DFT results

WPt4 in No. 87 by EV93 -> calculated band gap 0.00 eV
Mg2Fe3Al in No. 166 by DFT-HSE06 -> calculated band gap 0.00 eV
Sb3Ga3N5As in P3m1, +0.5% biaxial strain in the (0001) plane by HSE06+D3(BJ) -> calculated band gap 0.00 eV
ZrTiPd2Si2 in P-4m2, P-4m2 order with 100% unlike pairs by N12-SX -> calculated band gap 1.12 eV
CoCuAs in No. 216 by DFT-HSE06 -> calculated band gap 0.00 eV
SrMg2P2O8 in R3m by PBE0 -> calculated band gap 6.11 eV
Co3Si in No. 194, +3% uniaxial strain along [0001], other dimensions held by AM05 -> calculated band gap 0.00 eV; vs experiment: unstrained Co3Si (phase not stated): band gap 0 eV (metallic, no gap)
Sc4Ag2AuAl in No. 166 by vdW-DF3-opt2 -> calculated band gap 0.00 eV
Ga4SbAs3 in Cm, -1.5% uniaxial strain along [001] by DFT-HSE06 -> calculated band gap 0.55 eV; vs experiment: GaAs0.75Sb0.25 (alloy, F-43m): band gap 1.08 eV (film, 300 K, photoemission)
Sr3ZnO4 in No. 38 by DFT-HSE06 -> calculated band gap 3.26 eV
BaMg2Hg3O6 in No. 12 by DD-RSH-CAM+SOC -> calculated band gap 4.46 eV
La2Pd2Cu in No. 12 by DFT-PBEsol -> calculated band gap 0.00 eV
MnRuZnGa in No. 216, spins parallel by optB86b-vdW -> calculated band gap 0.00 eV
Hf2Zr2Se7Te in Pm, +1.5% uniaxial strain along [100] by HSE06+D3 -> calculated band gap 0.46 eV
LaNiAs2 in P4/nmm by HISS+SOC -> calculated band gap 0.00 eV
ZrSnPt3Se10 in No. 156 by vdW-DF3-opt1 -> calculated band gap 0.00 eV
Rh5Ni2 in No. 139 by DFT-r2SCAN -> calculated band gap 0.00 eV
MoNi7 in P-6m2, +0.5% biaxial strain in the (0001) plane by HSE12s -> calculated band gap 0.00 eV
NiPd5Si3 in No. 119, -1% uniaxial strain along [100] by DFT-HSE06 -> calculated band gap 0.00 eV
Mn2Ni2Au in No. 127, on the lattice of Ti2Ni2Au by DFT-HSE06 -> calculated band gap 0.00 eV
TiNBr in R-3m, -0.75% biaxial strain in the (0001) plane by r2SCAN+D3(BJ) -> calculated band gap 0.75 eV
Nb2Mo5 in No. 12, +3% biaxial strain in the (001) plane, other dimensions held by DFT-HSE06 -> calculated band gap 0.00 eV
tantalum diarsenide in No. 12, +2% biaxial strain in the (001) plane by DFT-HSE06 -> calculated band gap 0.00 eV
TiNiCu2 in No. 129 by DFT-HSE06 -> calculated band gap 0.00 eV
Al2Se3S2 in No. 8, +2% uniaxial strain along [010], other dimensions held by DFT-PBEsol -> calculated band gap 1.87 eV
La2AgAuGa4 in No. 38 by DFT-PBEsol -> calculated band gap 0.00 eV
2H-tungsten telluride, +0.75% uniaxial strain along [11-20] by HLE17 -> calculated band gap 0.93 eV; vs experiment: WTe2 (1T' monolayer, Pmn21): band gap 0.06 eV (monolayer, film, doped, ARPES)
Fe7Sn in No. 139, on the lattice of Fe7Ge by MS0 -> calculated band gap 0.00 eV
ordered Mg0.5Hg0.5Te in No. 31, +1.5% uniaxial strain along [010], other dimensions held by DFT-HSE06 -> calculated band gap 1.25 eV
TiCo2IrSi5 in No. 156, +1% biaxial strain in the (0001) plane, other dimensions held by DFT-HSE06 -> calculated band gap 0.00 eV
HfMoPtS6 in Cm by DFT (LDA) -> calculated band gap 0.00 eV
BaTi2O5 in Pnma, +0.75% biaxial strain in the (100) plane by GW (G₀W₀@r2SCAN) -> calculated band gap 4.80 eV; vs experiment: unstrained BaTi2O5 (C2): band gap 3.4 eV (single crystal, optical absorption edge)